Relaxed structures from a DFT study of α-Ga2O3 (R-3c) with W on 3.12% of the Ga sites (1.3×10²¹ cm⁻³); periodic array of neutral dopants, at the undoped r2SCAN lattice

They can include metastable forms, forms that only their symmetry keeps from distorting, and reference structures, such as a clean host or a free molecule. Many lattices were held, and may come from another functional.

A doped cell (31 Ga, 48 O and 1 W atoms), relaxed in r2SCAN on the undoped crystal's lattice:
80
Lattice="4.9855 8.6352 0 4.9855 -8.6352 0 -4.9855 -2.8784 -8.9624" pbc="T T T"
Ga 0 -8.634 -8.664
Ga -2.492 -4.318 -8.664
Ga 2.492 -4.318 -8.664
Ga 0 0 -8.552
O 0.979 -10.075 -7.846
O 0.755 -7.066 -7.841
O -1.511 -5.756 -7.841
O 3.473 -5.753 -7.834
O 0.756 -4.448 -7.841
O -1.74 -2.751 -7.834
O 3.25 -2.749 -7.846
O 0.984 -1.446 -7.835
O -1.745 -0.129 -7.835
O 3.252 -0.131 -7.834
O 0.76 1.576 -7.835
O 0.756 4.19 -7.846
Ga 2.484 -7.19 -7.018
Ga -0.001 -2.889 -7.018
Ga 4.986 -2.878 -7.022
Ga 2.503 1.444 -7.018
Ga 0 -5.757 -6.42
Ga -2.496 -1.445 -6.422
Ga 2.5 -1.439 -6.422
Ga -0.003 2.884 -6.422
O 1.742 -8.511 -5.617
O 1.738 -5.883 -5.601
O -0.76 -4.188 -5.601
O 4.231 -4.184 -5.603
O 1.514 -2.871 -5.617
O -0.757 -1.565 -5.606
O 4.233 -1.572 -5.603
O 1.734 0.127 -5.606
O -0.977 1.438 -5.606
O 4.007 1.436 -5.601
O 1.729 2.746 -5.617
O 1.508 5.756 -5.603
Ga 2.496 -4.305 -4.793
Ga 0 0 -4.774
Ga 4.995 -0.009 -4.793
Ga 2.48 4.314 -4.793
Ga 2.526 -7.198 -4.204
Ga 4.986 -2.878 -4.186
Ga -0.015 -2.848 -4.204
Ga 2.475 1.411 -4.204
O 3.482 -8.641 -3.365
O 3.246 -5.619 -3.356
O 0.997 -4.268 -3.405
O 5.953 -4.315 -3.358
O 3.257 -2.998 -3.358
O 0.757 -1.3 -3.365
O 5.746 -1.322 -3.358
O 3.482 -0.001 -3.356
O 0.747 1.305 -3.365
O 5.776 1.27 -3.405
O 3.197 2.998 -3.405
O 3.244 5.621 -3.356
Ga 4.987 -5.765 -2.541
Ga 2.485 -1.436 -2.541
Ga 7.485 -1.434 -2.541
W 4.986 2.878 -2.481
Ga 2.539 -4.293 -1.945
Ga 4.984 -0.053 -1.945
Ga 0 0 -1.944
Ga 2.448 4.345 -1.945
O 4.235 -7.064 -1.121
O 4.249 -4.448 -1.112
O 1.731 -2.755 -1.127
O 6.713 -2.732 -1.112
O 3.995 -1.455 -1.112
O 1.736 -0.136 -1.121
O 6.72 -0.121 -1.127
O 4.235 1.528 -1.082
O 1.521 2.876 -1.127
O 6.53 2.904 -1.082
O 4.191 4.204 -1.082
O 4 7.2 -1.121
Ga 4.986 -2.878 -0.28
Ga 2.474 1.431 -0.287
Ga 7.495 1.427 -0.287
Ga 4.988 5.777 -0.287

A doped cell (31 Ga, 48 O and 1 W atoms, net moment 2.9 μB), relaxed in r2SCAN on the undoped crystal's lattice:
80
Lattice="4.9855 8.6352 0 4.9855 -8.6352 0 -4.9855 -2.8784 -8.9624" pbc="T T T"
Ga 0.004 -8.634 -8.665
Ga -2.49 -4.321 -8.665
Ga 2.492 -4.317 -8.665
Ga 0.002 0 -8.608
O 0.981 -10.08 -7.847
O 0.756 -7.067 -7.836
O -1.509 -5.756 -7.835
O 3.47 -5.75 -7.829
O 0.759 -4.45 -7.835
O -1.738 -2.757 -7.829
O 3.255 -2.748 -7.847
O 0.987 -1.44 -7.843
O -1.737 -0.134 -7.845
O 3.259 -0.13 -7.829
O 0.755 1.572 -7.843
O 0.754 4.19 -7.847
Ga 2.488 -7.199 -7.02
Ga 0.006 -2.883 -7.02
Ga 4.987 -2.879 -7.018
Ga 2.495 1.444 -7.02
Ga 0.001 -5.757 -6.407
Ga -2.49 -1.452 -6.426
Ga 2.504 -1.433 -6.426
Ga -0.009 2.883 -6.426
O 1.748 -8.519 -5.628
O 1.739 -5.889 -5.595
O -0.754 -4.186 -5.594
O 4.226 -4.183 -5.604
O 1.519 -2.864 -5.626
O -0.752 -1.567 -5.606
O 4.238 -1.568 -5.604
O 1.734 0.129 -5.606
O -0.978 1.434 -5.607
O 4.004 1.437 -5.596
O 1.723 2.746 -5.627
O 1.512 5.748 -5.604
Ga 2.491 -4.303 -4.787
Ga 0 -0.001 -4.775
Ga 5.002 -0.006 -4.787
Ga 2.482 4.306 -4.786
Ga 2.521 -7.201 -4.202
Ga -0.008 -2.854 -4.201
Ga 4.988 -2.879 -4.188
Ga 2.477 1.417 -4.201
O 3.484 -8.643 -3.366
O 3.251 -5.626 -3.36
O 5.941 -4.312 -3.356
O 1.043 -4.228 -3.397
O 3.27 -2.989 -3.356
O 0.759 -1.299 -3.365
O 5.752 -1.337 -3.356
O 3.477 -0.004 -3.36
O 5.791 1.211 -3.398
O 0.747 1.304 -3.365
O 3.142 3.013 -3.397
O 3.248 5.626 -3.359
Ga 4.985 -5.765 -2.539
Ga 2.488 -1.435 -2.538
Ga 7.489 -1.438 -2.538
W 4.987 2.877 -2.489
Ga 2.539 -4.285 -1.952
Ga 4.994 -0.056 -1.952
Ga 2.444 4.338 -1.951
Ga 0.003 0 -1.948
O 4.238 -7.068 -1.12
O 4.248 -4.446 -1.11
O 1.735 -2.747 -1.116
O 6.714 -2.736 -1.11
O 4 -1.456 -1.109
O 1.735 -0.136 -1.121
O 6.727 -0.128 -1.117
O 4.225 1.502 -1.082
O 1.514 2.874 -1.118
O 6.559 2.905 -1.081
O 4.178 4.226 -1.082
O 4.004 7.202 -1.12
Ga 4.987 -2.88 -0.275
Ga 2.479 1.428 -0.286
Ga 7.498 1.43 -0.285
Ga 4.986 5.776 -0.286
